| Compound | Space group | Case | Functional | Remark | Result | measured |
|---|---|---|---|---|---|---|
| monoclinic Sc2Ni3Ge2 | Cm | - | r²SCAN | - | volume 14.8 Å³ per atom | - |
| monoclinic BaPdIn | C2/m | - | PET-OMat-S (machine-learned potential) | - | bulk modulus 28 GPa | - |
| Pb2O3 | - | (001) film, about 9 Å thick | SCAN+rVV10 | - | ionization energy 5.38 eV | - |
| tetragonal HfZrAg(110) surface | I4mm | thickness t = 11.3 Å | PBEsol | - | density of states within about 0.2 eV of the Fermi level 1.139 states/eV per atom | - |
| orthorhombic Ni6GaAl5(010) surface | Cmmm | thickness t = 18.3 Å | HISS | doubtful: it includes the strain energy of another functional's geometry | surface energy 1.87 J/m² | - |
| orthorhombic Ti2MoC3 | Pnma | - | PET-OMat-S (machine-learned potential) | - | volume 10.2 Å³ per atom | - |
| tetragonal V3Cu2 | I4/mmm | - | PET-OMat-S (machine-learned potential) | - | formation energy 0.03 eV per atom | - |
| cubic Mn5Ge3 | Im-3m | - | HSE06 | - | magnetic moment 2.05 μB per atom | Mn5Ge3 (P63/mcm): net moment 1.62 μB/atom (on a bulk sample) |
| massicot (lead(II) oxide) | - | Re atom occupying a Pb lattice site, 1 out of 16 | r2SCAN+rVV10 | - | theoretical widest gap near the Fermi level 0.744 eV; theoretical gap between filled and empty levels 0.394 eV | undoped PbO (massicot (β), Pbcm): band gap 2.8 eV (approximate value) |
| tetragonal Hf2ZrTiO8 | P-42m | neutral vacant O site (3-fold site), 24-atom host supercell, chemical potentials taken from the elemental phases | MACE-MPA-0 (machine-learned potential) | - | formation energy 5.19 eV | - |
| cubic K4Ta3BiO12 | Im-3m | neutral vacant O site (next to 2 Ta), 40-site supercell | r²SCAN | doubtful: the cell's symmetry or starting geometry may have kept it from a lower structure | mean outward shift of the defect site's first shell of neighbours 0.132 Å; largest shift of a host atom 0.514 Å | - |
| D019 Mg3Y | P63/mmc | Al substituting for Mg, 1 in 18 | PBEsol | - | density of states within about 0.4 eV of the Fermi level 0.723 states/eV per atom | - |